{"compound": "BaZnO₂ (barium zinc oxide)", "space_group": "Cmcm", "system": "biaxial ε_∥ = +2%, (010) plane", "method": "r²SCAN+D3(BJ)-ATM", "energy relative to the unstrained structure [meV per atom]": 6.555, "avg. in-plane stress (+ = tension) [GPa]": 3.355}
{"compound": "intermetallic Rh₂Al₂Sn", "space_group": "P-3m1", "system": "in the Rh₂In₂Sn lattice", "method": "DFT (PBEsol)", "minimum optical phonon frequency ω_min at the Γ point (imaginary modes negative) [cm-1]": 102.2}
{"compound": "KMgBN₂", "space_group": "I-4m2", "method": "DFT (PBEsol)", "remark": "doubtful", "orientationally averaged effective hole mass (harmonic average) [m_e]": 3.086}
{"compound": "TlGeSbI6", "space_group": "P312", "method": "WC", "calculated band gap E_g [eV]": 1.48}
{"compound": "Ge₂BiNbO₆", "space_group": "R3", "method": "HSE06 hybrid DFT", "calculated band gap E_g [eV]": 2.60}
{"compound": "MgPtH₄ (magnesium platinum hydride)", "space_group": "Immm", "method": "HSE06 hybrid DFT", "remark": "doubtful: it includes the strain energy of another functional's geometry", "heat of formation [eV atom⁻¹]": -0.30}
{"compound": "YNi2Si2", "space_group": "I4/mmm", "method": "DFT (PBEsol)", "cell volume per atom [Å^3/atom]": 14.6, "experimental value": "volume 14.97 Å³/atom (diffraction)"}
{"compound": "Mg2YNbO6", "space_group": "R3", "method": "DFT (PBEsol)", "remark": "doubtful", "orientationally averaged effective hole mass (harmonic average) [m_e]": 3.596}
{"compound": "Ba₆Se₃TeS₂", "space_group": "C2/m", "method": "HSE06 hybrid DFT", "calculated E_g (direct) [eV]": 2.672}
{"compound": "CaMgGe (calcium magnesium germanide)", "space_group": "P4/nmm", "method": "DFT (PBEsol)", "Hill shear modulus [GPa]": 34.77, "isotropic Young's modulus in the Voigt–Reuss–Hill (VRH) scheme [GPa]": 84.13, "elastic constant C11 [GPa]": 98.28, "elastic constant C12 [GPa]": 17.09, "elastic constant C13 [GPa]": 28.96, "elastic constant C33 [GPa]": 88.51}
{"compound": "Ga₄AlN₂As₃", "space_group": "R3m", "method": "HISS", "near-Fermi-level density of states (DOS, window half-width ≈ 0.2 eV) [states/eV per atom]": 0.045}
{"compound": "RbBaAgVSe₄", "space_group": "I-4", "method": "r2SCAN meta-GGA", "near-Fermi-level density of states (DOS, window half-width ≈ 0.2 eV) [states/eV per atom]": 0.294, "DOS spin polarization near E_F [%]": 99.91, "highest spin magnetic moment among all atomic sites [μ_B]": 1.139}
{"compound": "TiSi2-type TiGe₂", "system": "biaxial ε_∥ = +2%, (100) plane", "method": "MS-PBEl", "cell volume per atom [Å^3/atom]": 16.3, "experimental value": "unstrained TiGe2 (Fddd): volume 15.97 Å³/atom (diffraction)"}
{"compound": "Sr₂Ag₂HfSe₅ (strontium silver hafnium selenide)", "space_group": "C2/m", "method": "DFT (PBEsol)", "Hill shear modulus [GPa]": 26.55, "isotropic Young's modulus in the Voigt–Reuss–Hill (VRH) scheme [GPa]": 69.59, "Hill-averaged Poisson ratio": 0.310, "longitudinal wave speed c_L in a polycrystal [km/s]": 3.825, "transverse wave speed c_T in a polycrystalline solid [km/s]": 2.005, "θ_D from elastic constants [K]": 230.7}
{"compound": "PdP₂S₆", "space_group": "Pmna", "method": "MACE-MPA-0 (machine-learned potential)", "highest Γ-point phonon frequency of the simulation cell [cm-1]": 513.4}
{"compound": "NaAgTe (sodium silver telluride)", "space_group": "P4/nmm", "method": "DFT (PBEsol)", "remark": "without LO-TO splitting", "ω_max(Γ) [cm-1]": 149}
{"compound": "Ga₂Te₅ (gallium telluride)", "space_group": "I4/m", "method": "HSE12", "calculated band gap E_g [eV]": 1.85, "experimental value": "Ga2Te5 (I4/m): smallest direct gap 1.36 eV (film, optical absorption corrected for scattering)"}
{"compound": "CsAuZnTe₂ (cesium gold zinc telluride)", "space_group": "Cmme", "method": "rev-vdW-DF2", "heat of formation [eV atom⁻¹]": -0.62}
{"compound": "intermetallic NbRh₅", "space_group": "Cmmm", "system": "biaxial ε_∥ = -2.4%, (001) plane", "method": "HSE06 hybrid DFT", "near-Fermi-level density of states (DOS, window half-width ≈ 0.2 eV) [states/eV per atom]": 0.480, "energy relative to the unstrained structure [meV per atom]": 25.79, "avg. in-plane stress (+ = tension) [GPa]": -12.79}
{"compound": "Li₂AgGa₃O₆ (lithium silver gallium oxide)", "space_group": "C2/m", "method": "DFT (PBEsol)", "average electronic part of the relative permittivity": 4.230, "long-wavelength refractive index n_∞ averaged over polarisation directions": 2.057}
{"compound": "Al₃PAs₂", "space_group": "I-4m2", "system": "biaxial ε_∥ = +0.8%, (110) plane", "method": "r2SCAN meta-GGA", "cell volume per atom [Å^3/atom]": 22.2}
{"compound": "KIrSe₂ (potassium iridium selenide)", "space_group": "R-3m", "method": "HSE06 hybrid DFT", "calculated band gap E_g [eV]": 1.96}
{"compound": "Zr2FeHg", "space_group": "P4/mmm", "method": "PBEsol+SOC", "near-Fermi-level density of states (DOS, window half-width ≈ 0.2 eV) [states/eV per atom]": 0.881, "highest spin magnetic moment among all atomic sites [μ_B]": 0.969, "maximum absolute m_orb over all atomic sites [μ_B]": 0.028}
{"compound": "LiBaAgVSe₄", "space_group": "I-4", "method": "DFT (PBEsol)", "transverse wave speed c_T in a polycrystalline solid [km/s]": 1.599, "θ_D from elastic constants [K]": 183.1}
{"compound": "intermetallic Ca₃PtAl₃Sn₂", "space_group": "P-62m", "method": "r2SCAN meta-GGA", "heat of formation [eV atom⁻¹]": -0.74}
{"compound": "SrInSnH", "space_group": "P3m1", "method": "MACE-MPA-0 (machine-learned potential)", "elastic constant C44 [GPa]": 27.34, "Hill-averaged Poisson ratio": 0.257, "longitudinal wave speed c_L in a polycrystal [km/s]": 3.467, "transverse wave speed c_T in a polycrystalline solid [km/s]": 1.982, "θ_D from elastic constants [K]": 226.6}
{"compound": "Zr2PtCuAl4", "space_group": "Amm2", "method": "TM", "remark": "doubtful: it includes the strain energy of another functional's geometry", "heat of formation [eV atom⁻¹]": -0.63}
{"compound": "Zn₃Si (zinc silicide)", "space_group": "P6₃/mmc", "system": "in the Cu₃Si lattice", "method": "r2SCAN meta-GGA", "near-Fermi-level density of states (DOS, window half-width ≈ 0.2 eV) [states/eV per atom]": 0.303}
{"compound": "Ti₂NbB₂ (titanium niobium boride)", "space_group": "P4/mbm", "method": "DFT (PBEsol)", "intrinsic resistivity at 300 K [uOhm cm]": 26.1}
{"compound": "intermetallic EuAg₅", "space_group": "F-43m", "method": "HISS", "calculated band gap E_g [eV]": 0.00}
{"compound": "TiCoGe", "space_group": "P-62m", "system": "-3.6% uniaxial strain along [11-20], other dimensions held", "method": "PET-OMat-S (machine-learned potential)", "energy relative to the unstrained structure [meV per atom]": 15.48, "uniaxial stress σ (positive in tension) [GPa]": -10.36}
{"compound": "Ba₂InPO₆", "space_group": "Fm-3m", "method": "r2SCAN meta-GGA", "heat of formation [eV atom⁻¹]": -2.43}